Computed values

1. L12 TiAl3 (Pm-3m), -2% uniaxial strain along [110]: GW (G₀W₀@PBE) calculated energy gap 0.00 eV [experiment: unstrained TiAl3 (phase not stated): band gap 0 eV (metallic, no gap)]
2. CsB3S5 (P1), -3% uniaxial strain along [100]: hybrid DFT (HSE06) a-axis length 5.324 angstrom, b 6.069 angstrom, cell parameter along the c axis 7.259 angstrom, crystallographic density Dx 2.519 g/cc, average distance from each atom to its closest neighbor 2.003 angstrom, shortest center-to-vertex distance in the Cs coordination polyhedron 3.558 angstrom
3. UGeSe (I4/mmm): DFT (PBEsol) near-Fermi-level density of states (DOS, window half-width ≈ 0.2 eV) 1.699 states/eV per atom, spin polarisation near the Fermi level 72.59 %, maximum spin magnetic moment on a single atom 1.759 Bohr magnetons [experiment: ordered moment 0.3 μB (UGeTe type, for U)]
4. MgVO3 (R-3), AFM, alternating (10-10) planes: DFT (PBEsol) net magnetic moment μ 0.00 Bohr magnetons per atom
5. Ir4CoAl5 (P4/mmm): DFT (PBEsol) a-axis length 2.965 angstrom, cell parameter along the c axis 14.75 angstrom, crystallographic density Dx 12.33 g/cc, average distance from each atom to its closest neighbor 2.547 angstrom
6. Cu2BaNb2O7 (I4/mmm): DFT (r2SCAN) calculated energy gap 0.00 eV
7. Nb2CSb MAX phase: rev-vdW-DF2 near-Fermi-level density of states (DOS, window half-width ≈ 0.2 eV) 0.568 states/eV per atom
8. SnAu2H8 (P-1), uniaxial strain ε = -0.8% along [100]: r2SCAN+D3(BJ) calculated energy gap 0.00 eV
9. HfPdGa (P-62m): MACE-MPA-0 (machine-learned potential) (remark: doubtful: it relaxed to a cell whose proportions differ from the given one's by over 8%) mean atomic volume 17.2 Å³ per atom [experiment: HfPdGa (P-62c): volume 16.99 Å³/atom (293 K, diffraction)]
10. KLiTlP (R3m): CAM-B3LYP calculated energy gap 3.53 eV
11. In2Al2NAs3 (Pmm2), uniaxial strain ε = -2% along [001]: mBEEF near-Fermi-level density of states (DOS, window half-width ≈ 0.2 eV) 0.021 states/eV per atom
12. ZrAgGe2 (P4/nmm): hybrid DFT (HSE06) calculated energy gap 0.00 eV
13. Ba2InSbP (P21/m), at 0.5 GPa: hybrid DFT (HSE06) calculated energy gap 0.00 eV
14. Ca2Ni3As (R-3m): SCAN+rVV10 calculated energy gap 0.00 eV
15. Mo2TaSnS8 (Amm2): rVV10 calculated energy gap 0.00 eV
16. cubic Rb2KYF6: DFT (PBEsol) (remark: doubtful) directionally averaged hole effective mass (harmonic mean) 5.842 m₀
17. CSe2 (Pna21): GW (G₀W₀@HSE06) calculated energy gap 4.37 eV
18. C10H4Br2N4S4 (P21/c), at 4 GPa: HSE06+D3(BJ) calculated energy gap 1.90 eV
19. C4H8N10O8 (P-1), biaxially strained by +1.5% in the (001) plane: vdW-DF2 calculated minimum direct energy gap 2.677 eV
20. LaRuZn4 (F-43m): PET-OMAD-S (machine-learned potential) mean atomic volume 16.2 Å³ per atom
21. Sn2TiS3Te3 (P3m1): DFT-LDA (remark: doubtful) near-Fermi-level density of states (DOS, window half-width ≈ 0.2 eV) 0.389 states/eV per atom
22. BaPdGa6 (P4/mmm), biaxially strained by -1% in the (001) plane: DFT (r2SCAN) strain energy 1.424 meV/atom, average in-plane stress (tensile positive) -1.086 GPa
23. NbMo3SSe7 (P3m1), +1.6% biaxial strain in the (0001) plane: DFT (r2SCAN) near-Fermi-level density of states (DOS, window half-width ≈ 0.4 eV) 0.218 states/eV per atom
24. TaTiNbMo3 (P21/m): DFT (r2SCAN) near-Fermi-level density of states (DOS, window half-width ≈ 0.4 eV) 0.920 states/eV per atom, configurational energy (P2/m ordering taken as zero) -6.118 meV/atom